Simulation summary

Compound & Symmetry & System & Functional & Remark & Result & expt. \\
\hline
In$_2$Ga$_2$AlN$_5$ & C222$_1$ & - & PBE & - & electron effective mass 0.10 electron masses & - \\
antiperovskite Sc$_3$BPb & - & - & PBE & - & calculated band gap 0.00 eV & - \\
WTiMo2Te8 & Cm & - & rev-vdW-DF2 & - & volume 25.5 Å³ per atom & - \\
Pd$_4$SiGe$_3$ & Pm & - & PET-OMat-S (machine-learned potential) & - & formation energy -0.46 eV per atom & - \\
Hg2AsCl & R3m & - & LDA & - & formation energy -0.17 eV per atom & - \\
CaH$_{12}$O$_6$I$_2$ & P321 & - & SevenNet-l3i5 (machine-learned potential) & - & elastic constant C44 8.25 GPa; Poisson's ratio (Hill average) 0.286; longitudinal speed of sound in a polycrystal 3.226 km/s; transverse speed of sound in a polycrystal 1.767 km/s; elastic Debye temperature 252.0 K & - \\
Hg$_6$S$_3$Se$_2$Te & P3m1 & - & Stillinger-Weber (force field) & - & shear modulus (Hill average) 18.97 GPa; Young's modulus (Hill average) 51.15 GPa; elastic constant C11 81.90 GPa; elastic constant C12 43.47 GPa; elastic constant C13 41.61 GPa; elastic constant C33 89.82 GPa & - \\
VAl$_3$O$_6$ & R3 & under biaxial strain of +2% in the (0001) plane, other dimensions fixed & PET-OMat-S+D3(BJ) (machine-learned potential) & - & energy relative to the unstrained cell 12.67 meV/atom; mean in-plane stress, positive in tension 10.70 GPa & - \\
SnZnO2 & P-6m2 & - & HSE03 & - & calculated band gap 0.00 eV & - \\
FeAs & F$\bar{4}$3m & - & PBEsol & - & volume 17.3 Å³ per atom & FeAs (Pnma): volume = 13.82 Å³/atom (diffraction) \\
MgCdTe$_2$ & R3m & - & HSE06@PBE & - & calculated smallest direct gap 1.931 eV & - \\
HfZrS$_4$ & - & freestanding sheet, +2.4% uniaxial strain along the shortest lattice vector & PBE & - & electron affinity 5.29 eV & - \\
SnPtS$_4$ & P3m1 & biaxially strained by -0.8% in the (0001) plane & PBE+D3(BJ) & - & strain normal to the (0001) plane 0.904 % & - \\
hcp Ru & P63/mmc & -0.75% biaxial strain in the (10-10) plane & r²SCAN & - & lattice constant c 4.232 Å; density 12.52 g/cm³; mean distance to the nearest neighbour 2.628 Å; shortest distance from Ru to its first shell of neighbours 2.628 Å; longest distance from Ru to its first shell of neighbours 2.713 Å; strain normal to the (10-10) plane 0.466 % & unstrained Ru (hcp, P63/mmc): a = 2.706, c = 4.282 Å; unstrained Ru (hexagonal, P63/mmc): density = 12.1 g/cm³ (293 K) \\
TaTi$_4$C$_5$ & R$\bar{3}$m & +1.5% [0001] uniaxial strain & PBEsol & - & calculated band gap 0.00 eV & - \\
HfTiTe4 & P-3m1 & -1.5% uniaxial strain along [11-20] & LDA & - & calculated band gap 0.00 eV & - \\
zincblende GaP & F$\bar{4}$3m & - & GW (G0W0@PBEsol) & - & calculated smallest direct gap 2.411 eV & smallest direct gap = 2.78 eV (E0 end point of the alloy series) \\
SnMgO$_2$ & P4mm & - & HSE06@PBE & - & calculated smallest direct gap 2.944 eV & - \\
Co$_3$Pt$_3$Cu$_2$ & R3m & - & PBEsol & doubtful: it includes the strain energy of another functional's geometry & formation energy 0.04 eV per atom & - \\
TiTe$_2$ & - & freestanding sheet & MACE-MPA-0 (machine-learned potential) & - & lowest optical phonon at the zone centre (negative if imaginary) 86.41 cm⁻¹ & - \\
Zn$_2$SSe & R3m & +0.8% [0001] uniaxial strain & HSE06@PBE & - & calculated smallest direct gap 2.532 eV & - \\
Cd$_2$BiTaO$_6$ & R$\bar{3}$ & under biaxial strain of -3% in the (0001) plane, other dimensions fixed & PBE & - & calculated band gap 2.00 eV & - \\
α-quartz SiO$_2$ & P3$_2$21 & biaxially strained by -1% in the (0001) plane & PBE & - & lowest optical phonon at the zone centre (negative if imaginary) 116.3 cm⁻¹ & - \\
B3 AlP & - & - & HSE06@PBE & - & calculated band gap 2.31 eV & band gap = 2.43 eV (zinc blende, 298 K) \\
Cd$_8$Se$_3$Te$_5$ & Pm & Pm ordering, 50% unlike pairs & LDA & - & energy relative to the Pm order with 46% unlike pairs -4.619 meV/atom & - \\
L12 AuCu$_3$ & Pm$\bar{3}$m & - & PBE & - & density of states within about 0.2 eV of the Fermi level 0.271 states/eV per atom; mean Fermi velocity 8.549 10⁵ m/s & - \\
TaNbC & P3m1 & -0.75% biaxial strain in the (0001) plane & PET-MAD-S 1.6 (machine-learned potential) & - & energy relative to the unstrained cell 2.088 meV/atom; mean in-plane stress, positive in tension -3.232 GPa & - \\
Ga$_4$AlAsPSb$_3$ & P1 & P1 ordering, 60% unlike pairs & PET-MAD-S 1.6+D3(BJ) (machine-learned potential) & - & volume 25.4 Å³ per atom & - \\
MgMnAs2 & R3m & - & LDA & - & calculated band gap 0.00 eV & - \\
InAlO$_3$ & R$\bar{3}$c & - & mBJ & - & calculated band gap 3.65 eV & - \\
HfZr$_3$S$_2$Se$_6$ & Pm & - & PBE+D3(BJ) & - & lattice constant a 6.411 Å; lattice constant b 3.707 Å; lattice constant c 11.98 Å; density 5.773 g/cm³; mean distance to the nearest neighbour 2.612 Å; β of the conventional cell 90.02 ° & - \\
ZrTi$_3$O$_8$ & P2 & -1.6% [001] uniaxial strain & r²SCAN & - & energy relative to the unstrained cell 2.200 meV/atom; uniaxial stress, positive in tension -4.062 GPa & - \\